crystal; space group; system; lab value; theory; V/N [Å^3/atom]
Fe3NiN; Pm-3m; +0.75% uniaxial strain along [110]; -; MACE-MPA-0 (machine-learned potential); 10.6
tetragonal SiS2; I-42d; -; volume 21.34 Å³/atom (diffraction); PET-OMat-S+D3(BJ) (machine-learned potential); 21.3